DFT results

Crystal; Symmetry; System; experiment; Functional; Remark; Result
Ti4SeS7; -; freestanding sheet, uniaxial strain εxx = -0.75%, x ∥ shortest lattice vector; -; DFT-PBEsol; doubtful: the cells may differ in a second way, such as a distortion that only some of them made, so their differences needn't come from the stated change; "elastic strain energy 0.584 meV per atom; 2D uniaxial stress σ (positive in tension) -0.652 N/m"
Ga4Al4P7As; P3m1; -0.5% [0001] uniaxial strain; -; PET-OMAD-S (machine-learned potential); -; V/N 21 Å³ per atom
PbAl2HfO6; R32; -; -; DFT (LDA); -; computed band gap Eg 2.3 eV
Sc4InAlN6; C2/m; -; -; DFT (LDA); -; computed band gap Eg 0.8 eV
Nb6AlSiC4; P-6m2; shear strain of +3% between the [11-20] and [1-100] directions; -; DFT-PBEsol; -; "density of states within about 0.4 eV of the Fermi energy 0.371 states/eV per atom; elastic strain energy 4.717 meV per atom; shear stress τ 3.777 GPa"
La2Mn2N3Cl3; P-6m2; constrained to the In2Mn2N3Cl3 lattice; -; DFT (r2SCAN); -; total magnetic moment per atom 0.7 μB per atom
YGaN2; P4/mmm; -; -; DFT-PBEsol; -; computed band gap Eg 0.0 eV
CaGaGeH; P3m1; -; -; DFT-PBE; without LO-TO splitting; ω_max(Γ) 1152 cm⁻¹
In3GaP2As2; P3m1; -; -; DFT-PBE; -; formation energy -0.3 eV/atom
Mn3ReO6; P-1; -; -; PBE+U; -; "lattice parameter along the a axis 5.349 angstrom; cell parameter along the b axis 5.462 angstrom; unit cell dimension c 7.823 angstrom"
Al4In7GaN12; P3m1; -; -; vdW-DF-cx; doubtful: it includes the strain energy of another functional's geometry; formation energy -0.6 eV/atom
Mg3CdO4; Pm-3m; pressure: 6 GPa; -; DFT-PBEsol; -; "softest optical mode frequency at q = 0 (negative if unstable) 137.4 cm⁻¹; ε∞ (isotropic average) 3.877; mean long-wavelength refractive index 1.969; Δn (ne − no) 0.000"
InGaSSe; P-6m2; -; -; DFT (LDA); -; V/N 24 Å³ per atom
Cu3In2ScO6; P-3m1; -; -; MACE-MPA-0 (machine-learned potential); without LO-TO splitting; ω_max(Γ) 675 cm⁻¹
ferroelectric lithium niobate; R3c; initial space group Cc; -; LAK; doubtful: it includes the strain energy of another functional's geometry; total energy with respect to the C2/m structure -83.02 meV per atom
Sn2GeSiN4; Cm; -; -; mBJ; -; computed band gap Eg 1.0 eV
Pb8S2Se3Te3; Pmm2; uniaxially strained by +2% along [001], zero transverse strain; -; DFT-PBE; -; "mean nearest-neighbour distance 2.968 angstrom; shortest Te–X distance (X in the first shell) 3.095 angstrom; distance from Te to its farthest first-shell neighbor 3.636 angstrom"
SrAl2TiO6; P-3m1; on the lattice of SrAl2HfO6; -; DFT-PBE; -; "mean nearest-neighbour distance 1.944 angstrom; average of the 8 shortest interatomic distances from the Ti site 2.150 angstrom"
Ga3AlO6; Cm; -; -; DFT-PBEsol; doubtful; directionally averaged hole effective mass (harmonic mean) 3.175 mₑ
CdInGaO4; Imma; (100)-plane biaxial strain: -0.75%; -; DFT-PBE; -; electron effective mass m* 0.16 mₑ
lithium nickel oxide; P4/mmm; -; LiNiO2 (R-3m): formation enthalpy -593.2 kJ/mol (powder, 298 K, high-temperature oxide melt drop solution calorimetry); DFT (r2SCAN); doubtful: it includes the strain energy of another functional's geometry; formation energy -1.4 eV/atom
willemite-II silicon nitride; -; shear strain of +3.38% between the [001] and [110] directions; -; PET-MAD-S 1.6 (machine-learned potential); -; "elastic strain energy 7.422 meV per atom; shear stress τ 7.414 GPa"
GeSiO4; P2_1/c; -; -; HSE06@PBE; -; computed minimum direct energy gap 5.101 eV
PtPdNi2Ge4; Pm; -; -; PET-OMat-S (machine-learned potential); -; "GH 42.10 GPa; Young's modulus E in the Hill approximation 113.5 GPa; Poisson's ratio (Voigt–Reuss–Hill average) 0.348; polycrystalline longitudinal elastic wave velocity vl 4.335 km s⁻¹; vt (polycrystal) 2.094 km s⁻¹; θD from the mean sound velocity 282.0 K"